{"formula": "LiAsF6", "sg": "R-3", "case": "substitutional Si on the As site (Si_As), 1 in 4", "xc": "DFT-PBEsol", "net spin moment of the cell [μB]": 1, "largest spin moment on one atom [μB]": 0.145}
{"formula": "FeNi(100) surface", "sg": "C2/m", "case": "8.1 Å film", "xc": "DFT-PBEsol", "density of states within about 0.2 eV of the Fermi level [states/eV per atom]": 1.000, "spin polarisation near the Fermi level [%]": -65.30, "largest spin moment on one atom [μB]": 2.734}
{"formula": "B3N2As", "sg": "Cm", "case": "substitutional Be on the B site (Be_B) (3-fold site), 1 in 18", "xc": "DFT-PBE", "lattice constant a [Å]": 4.745, "lattice constant b [Å]": 8.279, "lattice constant c [Å]": 3.461, "mean distance from the doped site to its 2 nearest neighbours [Å]": 1.619, "change in volume per atom [%]": 0.136}
{"formula": "antifluorite Na2Se", "sg": "Fm-3m", "case": "(110) surface, 19.4 Å film", "xc": "HSE06@PBE", "electron affinity [eV]": 2.5}
{"formula": "CdSrSbF(100) surface", "sg": "P4/nmm", "case": "6.6 Å film", "xc": "DFT-PBEsol", "electron affinity [eV]": 3.0}
{"formula": "WMoTe4", "sg": "Pmmn", "xc": "rev-vdW-DF2", "remark": "doubtful", "mean electron effective mass [electron masses]": 0.47}
{"formula": "pseudobrookite-type Ti2MgO5(001) surface", "case": "5.0 Å film", "xc": "DFT-PBE", "ionization potential [eV]": 6.0}
{"formula": "ordered PbS0.8Se0.2", "sg": "I4/mmm", "xc": "DFT (LDA)", "elastic constant C44 [GPa]": 18.62, "Poisson's ratio (Hill average)": 0.276, "longitudinal speed of sound in a polycrystal [km/s]": 3.644, "transverse speed of sound in a polycrystal [km/s]": 2.026, "elastic Debye temperature [K]": 228.0}
{"formula": "ordered Ta0.5Nb0.5Sb(100) surface", "sg": "Imm2", "case": "9.2 Å film", "xc": "DFT-PBE", "work function [eV]": 4.5}
{"formula": "AlGaInP3(11-20) surface", "sg": "P3m1", "case": "5.9 Å film", "xc": "HSE06@PBE", "calculated band gap [eV]": 1.2}
{"formula": "Sn2Hf4SiGeO16", "sg": "P-4m2", "xc": "MACE-MPA-0 (machine-learned potential)", "volume [Å³ per atom]": 12}
{"formula": "hexagonal ZnTe(10-10) surface", "sg": "P6_3mc", "case": "7.5 Å film", "xc": "HSE06@PBE", "ionization potential [eV]": 5.8, "experiment": "ZnTe (cubic): ionisation energy 5.76 eV (298 K, photoelectric threshold)"}
{"formula": "Sn4Pt", "sg": "Ccce", "xc": "DFT-PBEsol", "volume [Å³ per atom]": 23, "experiment": "volume 23.39 Å³/atom (diffraction)"}
{"formula": "RhAl3", "sg": "P-6m2", "case": "(11-20) surface, 8.7 Å film", "xc": "DFT-PBEsol", "density of states within about 0.2 eV of the Fermi level [states/eV per atom]": 0.555}
{"formula": "MgCdSSe", "sg": "P3m1", "xc": "PET-OMat-S (machine-learned potential)", "volume [Å³ per atom]": 26}
{"formula": "PbMg(001) surface", "sg": "Pmma", "case": "16.0 Å film", "xc": "DFT-PBE", "work function [eV]": 4.0}
{"formula": "orthorhombic SnTi3(001) surface", "case": "4.7 Å film", "xc": "DFT-PBE", "remark": "doubtful: it includes the strain energy of another functional's geometry", "surface energy [J/m²]": 1.5}
{"formula": "In3Sc2Y2N7", "sg": "Imm2", "case": "substitutional C on the N site (C_N) (site 1 of 7), 14.3% C", "xc": "DFT (LDA)", "remark": "doubtful", "calculated widest gap near the Fermi level [eV]": 0.323}
{"formula": "HfTa2C3", "sg": "P-3m1", "case": "(10-10) surface, 8.3 Å film", "xc": "DFT-PBEsol", "mean distance to the nearest neighbour [Å]": 2.082, "distance between the film's outermost nuclei [Å]": 7.023, "shortest distance between two atoms [Å]": 1.984}
{"formula": "Mg5SSe3Te", "sg": "Imm2", "case": "(100) surface, 8.6 Å film", "xc": "PBE+D4", "remark": "doubtful: it includes the strain energy of another functional's geometry", "surface energy [J/m²]": 0.5}
{"formula": "PtRuRe2Si2(100) surface", "sg": "Pmn2_1", "case": "3.9 Å film", "xc": "DFT-PBE", "work function [eV]": 4.8}
{"formula": "In2GaAlSb4", "sg": "R3m", "case": "(11-20) surface, 6.8 Å film", "xc": "MACE-MPA-0 (machine-learned potential)", "surface energy [J/m²]": 0.4}
{"formula": "CuZrSiAs", "sg": "P4/nmm", "case": "substitutional Sn on the As site (Sn_As), 1 in 8", "xc": "r2SCAN+rVV10", "remark": "doubtful: it includes the strain energy of another functional's geometry", "substitution energy [eV]": 1.7}
{"formula": "ZrHf3Se7Te", "sg": "Cm", "xc": "PBE+D3(BJ)", "calculated band gap [eV]": 0.0}